DFT results

Formula & Symmetry & expt. & Theory & Remark & Cell volume per atom [Å3/atom] \\
\hline
Ca₃Hg₂As₃P & Cm & - & DFT (r2SCAN) & - & 23.6 \\
Ta6FeRu & C2/m & - & DFT (r2SCAN) & - & 16.4 \\
Li₃WO₃F₃ & R3 & - & r2SCANh & - & 10.1 \\
Mo₂SSe₂Te & Cm & - & rVV10 & - & 22.1 \\
Ga4SiO8 & C2/m & - & DFT (r2SCAN) & - & 10.5 \\
CoNiCu₆Al₄ & C2/m & - & DFT (r2SCAN) & - & 12.6 \\
Al₂NP & P1 & - & hybrid DFT (HSE06) & - & 14.6 \\
MoSi₃C₄ & Fmm2 & - & MACE-MPA-0 (machine-learned potential) & - & 11.3 \\
Al6As5Se & C2/m & - & MACE-MPA-0 (machine-learned potential) & - & 18.5 \\
Au2InSb & Pm & - & PET-OMat-S (machine-learned potential) & doubtful: it relaxed to a cell whose proportions differ from the given one's by over 8% & 22.8 \\
lithium ozonide & Imm2 & volume = 9.78 Å³/atom (diffraction) & DFT (LDA) & - & 8.7 \\
Pd₃Te & I4̄ & - & MACE-MPA-0 (machine-learned potential) & - & 17.7 \\